Cs6La2I7Br5 (space group P1)
functional: r²SCAN+rVV10
volume: 44 Å³/atom

monoclinic LiLa2NbO6 (space group P2_1/c)
functional: HSE06
magnetic moment: 0.0 μB/atom

monoclinic Ge(TeO3)2 (space group P2_1/c)
functional: HSE06
calculated least direct gap: 5.38 eV

alpha-BiFeO3
functional: r²SCAN+U+rVV10
magnetic moment: 0.0 μB/atom
measured: BiFeO3 (perovskite): saturation moment per atom = 0.01 μB (in a saturating field, 5 K, weak ferromagnetism of canted antiferromagnet, epitaxial film, SQUID magnetometry)

tetragonal LaBiOS2
functional: vdW-DF-cx
volume: 22 Å³/atom

orthorhombic TlNiPO4 (space group Pna2_1)
functional: r²SCAN+U
volume: 15 Å³/atom

orthorhombic YRhGe (space group Pnma)
functional: r2SCAN
formation energy: -1.1 eV/atom

orthorhombic KScTi2O6 (space group Pmc2_1)
functional: r²SCAN+U
magnetic moment: 0.0 μB/atom

LiSmS2 (space group P-3m1)
functional: HSE06
remark: 4f levels left out
calculated least direct gap: 3.01 eV

monoclinic Sn3WO6 (space group C2/c)
functional: r²SCAN+rVV10
volume: 16 Å³/atom

CaVO2 (space group R-3m)
functional: HSE06
calculated least direct gap: 3.32 eV

hexagonal LuIr3Be2 (space group P6/mmm)
functional: r2SCAN
volume: 14 Å³/atom

monoclinic FeP2S2 (space group P2_1/c)
functional: r2SCAN
density: 4.15 g/cm³
energy above competing phases: 146 meV/atom
cohesive energy: 3.71 eV/atom

rhombohedral PtSnBr6 (space group R3), gap: HSE06
functional: the Bethe-Salpeter equation (on r²SCAN's bands)
binding energy of the lowest singlet exciton by the Bethe-Salpeter equation: 0.480 eV
separation of the lowest singlet from the first that isn't dark: 0.000 meV
height of the lowest singlet exciton above the lowest triplet: 151.8 meV

CaIr4Ga4 (space group P4/mmm)
functional: r2SCAN
density: 12.27 g/cm³
energy above competing phases: -29 meV/atom
cohesive energy: 5.25 eV/atom
states at Fermi level: 0.27 per eV per atom

tetragonal La3Ti2N6 (space group I4/mmm)
functional: r2SCAN
calculated band gap: 0.0 eV

tetragonal KNaO (space group P4/nmm)
functional: PBE
formation energy: -1.1 eV/atom

orthorhombic K2MgPdF6 (space group Pmma)
functional: r2SCAN
magnetic moment: 0.0 μB/atom

tetragonal Fe5PdN4 (space group P-4m2)
functional: r2SCAN
volume: 11 Å³/atom

tetragonal Rb2NaAuO2 (space group I4/mmm)
functional: r2SCAN
magnetic moment: 0.0 μB/atom

hexagonal Al5C3N (space group P6_3mc)
functional: r2SCAN
volume: 11 Å³/atom
measured: volume = 11.22 Å³/atom (diffraction)

tetragonal Th3IrAs2 (space group P4/nmm)
functional: r2SCAN
density: 10.81 g/cm³
cohesive energy: 6.50 eV/atom
states at Fermi level: 0.654 per eV per atom

trigonal Cs2HfF6 (space group P-3m1)
functional: PBE
volume: 21 Å³/atom
measured: volume = 19.65 Å³/atom (diffraction)

K5CuSb2 (space group R-3m)
functional: HSE06
calculated least direct gap: 1.56 eV

tetragonal KPt4Ga8 (space group I4/m)
functional: PBE
formation energy: -0.4 eV/atom

LaZnSi (space group I41md)
functional: PBE
magnetic moment: 0.0 μB/atom

PbGeF8 (space group P42/m)
functional: r2SCAN
density: 4.33 g/cm³
energy above competing phases: 11 meV/atom
cohesive energy: 3.66 eV/atom

orthorhombic NaBS2O8 (space group P222)
functional: r2SCAN
magnetic moment: 0.0 μB/atom

Cs2Mn4SnTe3 (space group Amm2)
functional: r²SCAN+rVV10
density: 5.20 g/cm³
energy above competing phases: 88 meV/atom
cohesive energy: 3.28 eV/atom

tetragonal Mg4Ni3O8 (space group I4/mmm), transition: Néel
functional: r²SCAN+U fit to orders
Curie-Weiss temperature by the fit to orders: -522 K
magnon bandwidth by the fit to orders: 120 meV
magnon speed by the fit to orders: 43.4 km/s

rhombohedral Zr2Pd2GaSb (space group R3m)
functional: r2SCAN
volume: 20 Å³/atom

tetragonal NaBeAs (space group P4/nmm)
functional: HSE06, on the structure from HSEsol, of the electrons alone, at long wavelengths
refractive index in HSE06: 2.700
birefringence in HSE06: 0.312